Calculated properties

At the LDA level, CsCl-type CsI [Pm-3m] shows an average volume per atom of 43 Å^3/atom. In the lab, it shows a volume of 47.62 Å³/atom (diffraction).
At the GW (G0W0@PBE) level, rock-salt MgO (under an applied pressure of 9 GPa) shows a calculated bandgap of 7.8 eV. Measurements on MgO (magnesia, Fm-3m) at ambient pressure find a band gap of 7.8 eV.
At the optB86b-vdW level, alpha-Zr [P6₃/mmc, hexagonal] (under an applied pressure of 6 GPa) (remark: without LO-TO splitting) shows a highest phonon wavenumber at q = 0 (without LO–TO splitting) of 187 cm^-1.
According to PBE0@PBE, antifluorite Na₂Se ((111)-plane biaxial strain: -0.5%) has a calculated bandgap of 3.7 eV.
According to rigid-ion Morse (force field), tetragonal ordered Mg₀.₅Zn₀.₅O [P4̄m2, tetragonal] (under biaxial strain of +2% in the (100) plane, other dimensions fixed) has an E_strain of 8.640 meV per atom and a mean biaxial stress (tension positive) of 5.578 GPa.
At the GGA-PBEsol level, rock-salt CaTe (under an applied pressure of 1.5 GPa) shows an a-axis lattice constant of 6.220 Å, a calculated density of 4.628 g/cc, a mean distance to the closest neighbouring atom of 3.110 Å, a minimum first-shell coordination distance d_min of Ca of 3.110 Å, a longest Ca bond length in the first coordination shell of 3.110 Å and a relative change in volume ΔV/V_0 of -3.369 %. Experiment gives CaTe (B1, Fm-3m) at ambient pressure a density of 4.33 g/cm³. Experiment gives CaTe (rocksalt, Fm-3m) at ambient pressure a = 6.345 Å.
According to TASK, zinc-blende BeSe [F-43m] has a calculated bandgap of 3.9 eV. When it is measured, the band gap is 4.2 eV.
According to GGA-PBEsol, cuprite Cu₂O ((001)-plane biaxial strain: -0.5%) has a calculated density of 6.276 g/cc, a mean distance to the closest neighbouring atom of 1.832 Å, a minimum first-shell coordination distance d_min of O of 1.832 Å, a longest O bond length in the first coordination shell of 1.832 Å and an out-of-plane strain normal to (001) of 0.897 %. Measurements on unstrained Cu2O (cubic, Pn-3m) find a density of 6 g/cm³ (298 K).